First-principles data

According to DFT (PBEsol), ilmenite TiNiO3 (space group R-3) (remark: not the ground state) has a magnetic moment of 0.40 μB/atom. In experiments on it, the saturation moment per atom is 0.446 μB (in a saturating field, 1.5 K, pulsed-field magnetisation). At the DFT (r2SCAN) level, Ti2YSi2 (space group P-3m1) shows a magnetic moment of 0.45 μB/atom. According to DFT (LDA), the (111) L12 FeNi3 surface (space group Pm-3m) (6.0 Å thick film) has a magnetic moment of 1.19 μB/atom. At the DFT (PBEsol) level, TmMg3 (space group Pm-3m) shows a magnetic moment of 0.32 μB/atom. According to DFT (PBE), the (11-20) PdFe surface (space group R-3m) (6.7 Å thick film) has a magnetic moment of 1.65 μB/atom. At the DFT (PBEsol) level, MnCoNi6 (space group P4/mmm) shows a magnetic moment of 1.08 μB/atom. According to DFT (PBEsol), the (11-20) TiInAs2 surface (space group P3m1) (6.3 Å thick film) has a magnetic moment of 0.08 μB/atom. According to DFT (PBE), the (001) fcc Ni surface (5.3 Å thick film) has a magnetic moment of 0.70 μB/atom. According to DFT (PBE), the (110) Al2CoPtRu2 surface (space group P4mm) (6.2 Å thick film) has a magnetic moment of 0.46 μB/atom. According to DFT (PBE), the (110) ZnMn surface (space group Pm-3m) (8.3 Å thick film) has a magnetic moment of 1.57 μB/atom. At the DFT (PBE) level, the (100) rutile VO2 surface (4.5 Å thick film) shows a magnetic moment of 0.33 μB/atom. At the DFT (PBE) level, FeCo (space group Cmmm) shows a magnetic moment of 2.21 μB/atom. Experiment gives FeCo (Pm-3m) a saturation moment per atom of 2.5 μB (0 K).